Computed values

At the M05-2X level, monoclinic BiAsTe<sub>3</sub> (Cm) shows a calculated band gap of 2.55 eV.
According to PBEsol, monoclinic BaSrSn<sub>2</sub>S<sub>4</sub> (P2/m) (remark: doubtful) has a direction-averaged optical dielectric constant of 8.414 and a zero-frequency electronic refractive index (directional average) of 2.901.
According to MACE-MPA-0 (machine-learned potential), L12 Au<sub>3</sub>Ni has a softest optical mode frequency at q = 0 (negative if unstable) of 76.75 cm-1.
According to HISS, calcium titanate-type magnesium aluminate has a calculated min. direct gap of 8.491 eV.
At the PBEsol level, MgZr3Pt2PdAl2 (Amm2) (remark: without LO-TO splitting) shows an ω<sub>max</sub>(Γ) of 322 cm-1.
At the r2SCAN level, monoclinic Al<sub>2</sub>InGa<sub>2</sub>As<sub>5</sub> (Cm) shows an avg. distance from Al to its 4 NNs of 2.463 Å and an avg. distance from In to its 4 NNs of 2.615 Å.
According to WC, tetragonal LiZnSbO<sub>4</sub> (I-4) (remark: doubtful: it includes the strain energy of another functional's geometry) has an E<sub>f</sub> of -1.43 eV per atom.
At the PBEsol+U level, tetragonal zinc aluminum selenide (I-42m) (+1% biaxial strain in the (110) plane) shows a mean atomic volume of 23.7 Å³ per atom. When unstrained ZnAl2Se4 (I-4) is measured, the volume is 23.58 Å³/atom (diffraction).